First-principles data

We ran r2SCAN on CuCoTi (Cmcm, #63) and found that its E_form is -0.20 eV per atom.
We ran rev-vdW-DF2 on PbSeS (P4/nbm, #125) (SL with (m, n) = (2, 2)) and found that its average DOS within approximately ±0.4 eV of the Fermi level is 0.075 states/eV per atom.
We ran revTPSS on Pt₂Mo (Immm, #71) and found that its average DOS within approximately ±0.4 eV of the Fermi level is 0.594 states/eV per atom.
When Ga₂Pt₄VZr (P-3m1, #164) (SL with (m, n) = (2, 2)) is calculated with HSE06, the average DOS within approximately ±0.4 eV of the Fermi level is 0.305 states/eV per atom.
We ran optB86b-vdW on BiSnIn (P3m1, #156) and found that its average DOS within approximately ±0.4 eV of the Fermi level is 0.521 states/eV per atom.
We ran PET-OMat-S (machine-learned potential) on Cu₂Zr₈AsP (P422, #89) (SL with (m, n) = (1, 1)) and found that its E_form is -0.52 eV per atom.
As measured, GaNiFe2 (Fm-3m) has a volume of 12.07 Å³/atom (diffraction). We ran TPSS on GaNiFe₂ (F-43m, #216) and found that its mean atomic volume is 11.5 Å^3/atom.
When Pt₂FeCr (Pmm2, #25) is calculated with MACE-MPA-0 (machine-learned potential) (remark: not the ground state), the Debye temperature derived from elastic moduli is 310.5 K.
We ran r²SCAN+rVV10 on IrAgBa₂S₄ (Amm2, #38) (SL with (m, n) = (2, 2)) and found that its mean atomic volume is 25.4 Å^3/atom.
In the lab, Co (cubic close-packed (fcc), nanocrystalline, Fm-3m) shows an ordered moment of 1.8 μB (film, 21.6 nm, for Co, 300 K, SQUID magnetometry). When Co (Fm-3m) is calculated with TM, the average DOS within approximately ±0.4 eV of the Fermi level is 1.001 states/eV per atom, the electron spin polarization in an energy window around E_F is -70.45 % and the max. atomic spin moment m_s is 1.702 μB.
When BaPtSnGe2 (I4mm) is calculated with PET-MAD-S 1.6 (machine-learned potential), the VRH shear modulus G is 34.58 GPa, the VRH Young's modulus is 89.60 GPa, the c11 is 119.6 GPa, the c12 is 56.35 GPa, the c13 is 47.84 GPa and the c33 is 114.5 GPa.
When MgZnPd6Cu4 (P-3m1) (1 + 1 superlattice) is calculated with LDA, the average DOS within approximately ±0.4 eV of the Fermi level is 0.271 states/eV per atom.